Task: estimate the r2SCAN+D3(BJ) result for monoclinic Na2Hf2O5 (C2/m, no. 12) (+0.75% uniaxial deformation along [100]).
Answer: direction-averaged optical dielectric constant 2.890 and orientationally averaged refractive index in the long-wavelength limit 1.700

Q: What does DFT (r2SCAN) give for monoclinic Sc2S2O6ClF (Pm, no. 6)?
A: The direction-averaged optical dielectric constant is 3.027 and the orientationally averaged refractive index in the long-wavelength limit is 1.740.

Q: What does DFT (r2SCAN) give for orthorhombic strontium peroxide (SrO2) (Cmcm, no. 63)?
A: The direction-averaged optical dielectric constant is 2.665 and the orientationally averaged refractive index in the long-wavelength limit is 1.632.

Task: estimate the DFT (PBEsol) result for cubic Sr2RuH6 (Fm-3m, no. 225).
Answer: direction-averaged optical dielectric constant 4.470, orientationally averaged refractive index in the long-wavelength limit 2.114 and refractive index difference n_e − n_o 0.000

Task: estimate the DFT (r2SCAN) result for rhombohedral Tl6WO12 (R-3, no. 148) (remark: doubtful).
Answer: direction-averaged optical dielectric constant 6.994 and orientationally averaged refractive index in the long-wavelength limit 2.644

Task: estimate the DFT (PBEsol) result for rhombohedral BeCd2ZnTe4 (R3m, no. 160) (remark: doubtful).
Answer: direction-averaged optical dielectric constant 8.634, κ_L perpendicular to c at room temperature 4.478 W/mK, c-axis phonon thermal conductivity κ_ph at room temperature 2.608 W/mK and orientationally averaged refractive index in the long-wavelength limit 2.938

Task: estimate the DFT (PBEsol) result for monoclinic Mg5HgO6 (C2/m, no. 12).
Answer: direction-averaged optical dielectric constant 4.142 and orientationally averaged refractive index in the long-wavelength limit 2.035

Q: What does DFT (PBEsol) give for triclinic MgGa2Se2STe (P1, no. 1)?
A: The direction-averaged optical dielectric constant is 7.107 and the orientationally averaged refractive index in the long-wavelength limit is 2.666.

Task: estimate the AK13 result for tetragonal Ca3AlO4F (I4/mcm, no. 140).
Answer: direction-averaged optical dielectric constant 3.134, orientationally averaged refractive index in the long-wavelength limit 1.770 and refractive index difference n_e − n_o -0.005

Task: estimate the r2SCAN+D3(BJ)-ATM result for triclinic Na2LiInBr2Cl4 (P1, no. 1).
Answer: direction-averaged optical dielectric constant 2.728 and orientationally averaged refractive index in the long-wavelength limit 1.651

Task: estimate the r2SCAN+D3(BJ) result for ilmenite-type ZnGeO3 (R-3) (+3% biaxial strain in the (11-20) plane, other dimensions held).
Answer: direction-averaged optical dielectric constant 4.124 and orientationally averaged refractive index in the long-wavelength limit 2.031

Task: estimate the DFT (PBEsol) result for triclinic Na3InI3Cl3 (P1, no. 1).
Answer: direction-averaged optical dielectric constant 3.686 and orientationally averaged refractive index in the long-wavelength limit 1.920

Q: What does r2SCAN+D3(BJ)-ATM give for orthorhombic BaO4IBr (Aea2, no. 41)?
A: The direction-averaged optical dielectric constant is 3.568 and the orientationally averaged refractive index in the long-wavelength limit is 1.889.

Task: estimate the DFT (PBEsol) result for triclinic Cu2CdSiS2TeSe (P1, no. 1) (remark: doubtful).
Answer: direction-averaged optical dielectric constant 9.921 and orientationally averaged refractive index in the long-wavelength limit 3.150

Task: estimate the DFT (LDA) result for KNaPH (P3m1) (remark: doubtful).
Answer: direction-averaged optical dielectric constant 5.126 and orientationally averaged refractive index in the long-wavelength limit 2.264

Q: What does DFT (r2SCAN) give for monoclinic Rb2LaBiTe3S (Pm, no. 6)?
A: The direction-averaged optical dielectric constant is 6.578 and the orientationally averaged refractive index in the long-wavelength limit is 2.565.

Task: estimate the DFT (r2SCAN) result for chalcopyrite magnesium silicon phosphide.
Answer: direction-averaged optical dielectric constant 7.715 and orientationally averaged refractive index in the long-wavelength limit 2.777
In the lab, MgSiP2 (I-42d) shows an electronic permittivity of 7.423 (single crystal, in the basal plane, ellipsometry).

Q: What does DFT (PBEsol) give for rhombohedral Ba3Ca3BiSb2H3 (R32, no. 155) (remark: doubtful)?
A: The direction-averaged optical dielectric constant is 9.093 and the orientationally averaged refractive index in the long-wavelength limit is 3.015.

Q: What does DFT (PBEsol) give for Mg4ZnS4Te (I-4)?
A: The direction-averaged optical dielectric constant is 4.936, the orientationally averaged refractive index in the long-wavelength limit is 2.222 and the refractive index difference n_e − n_o is -0.005.

Q: What does DFT (LDA) give for tetragonal NaMgBN2 (I-4m2, no. 119) (-2.25% uniaxial deformation along [001])?
A: The direction-averaged optical dielectric constant is 3.091, the orientationally averaged refractive index in the long-wavelength limit is 1.758 and the refractive index difference n_e − n_o is 0.231.

Task: estimate the DFT (r2SCAN) result for hexagonal rubidium dibromoiodide (RbIBr2) (P63/mmc, no. 194).
Answer: direction-averaged optical dielectric constant 2.660, orientationally averaged refractive index in the long-wavelength limit 1.631 and refractive index difference n_e − n_o 0.559

Task: estimate the SOGGA11 result for trigonal LaPbSbO6 (P312, no. 149) (biaxially strained by +2% in the (11-20) plane, cell otherwise fixed).
Answer: direction-averaged optical dielectric constant 4.002 and orientationally averaged refractive index in the long-wavelength limit 2.000

Task: estimate the DFT (PBEsol) result for orthorhombic BaHgSe2 (Amm2, no. 38) (+1% uniaxial deformation along [100]) (remark: doubtful).
Answer: direction-averaged optical dielectric constant 8.353 and orientationally averaged refractive index in the long-wavelength limit 2.890

Q: What does r2SCAN+D3(BJ) give for trigonal Ba2CaSrTaNbO9 (P3m1, no. 156)?
A: The direction-averaged optical dielectric constant is 4.093, the orientationally averaged refractive index in the long-wavelength limit is 2.023 and the refractive index difference n_e − n_o is -0.067.

Task: estimate the r2SCAN+D3(BJ)-ATM result for monoclinic Mg3Te2S (Cc, no. 9).
Answer: direction-averaged optical dielectric constant 4.699 and orientationally averaged refractive index in the long-wavelength limit 2.168

Q: What does DFT (PBEsol) give for triclinic FrCsBr2Cl2 (P-1, no. 2)?
A: The direction-averaged optical dielectric constant is 3.332 and the orientationally averaged refractive index in the long-wavelength limit is 1.825.

Q: What does DFT (r2SCAN) give for rhombohedral Rb2KAu3Bi2 (R-3m, no. 166) (pressure: 2 GPa) (remark: doubtful)?
A: The direction-averaged optical dielectric constant is 10.52 and the orientationally averaged refractive index in the long-wavelength limit is 3.243.

Task: estimate the DFT (PBEsol) result for Na2InSbI5Br (P1) (remark: doubtful).
Answer: direction-averaged optical dielectric constant 6.552 and orientationally averaged refractive index in the long-wavelength limit 2.560

Task: estimate the DFT (PBEsol) result for AgCu2VSe4 (P-42m) (remark: doubtful).
Answer: direction-averaged optical dielectric constant 8.168, lattice thermal conductivity (κ_xx + κ_yy + κ_zz)/3 at room temperature 4.419 W/mK, κ_L perpendicular to c at room temperature 4.888 W/mK, c-axis phonon thermal conductivity κ_ph at room temperature 3.480 W/mK, mean phonon thermal conductivity κ_ph at room temperature, excluding phonon-isotope scattering 4.466 W/mK and orientationally averaged refractive index in the long-wavelength limit 2.858

Q: What does DFT (PBEsol) give for Zn5CdTe6 (P31m) (remark: doubtful)?
A: The direction-averaged optical dielectric constant is 8.773 and the orientationally averaged refractive index in the long-wavelength limit is 2.962.

Q: What does r2SCAN+D3(BJ) give for monoclinic KNaYScTe4 (P2/m, no. 10) (remark: doubtful)?
A: The direction-averaged optical dielectric constant is 6.835 and the orientationally averaged refractive index in the long-wavelength limit is 2.614.

Q: What does PBEsol+D3(BJ) give for trigonal BaCa2Bi2 (P-3m1, no. 164)?
A: The direction-averaged optical dielectric constant is 9.444 and the orientationally averaged refractive index in the long-wavelength limit is 3.073.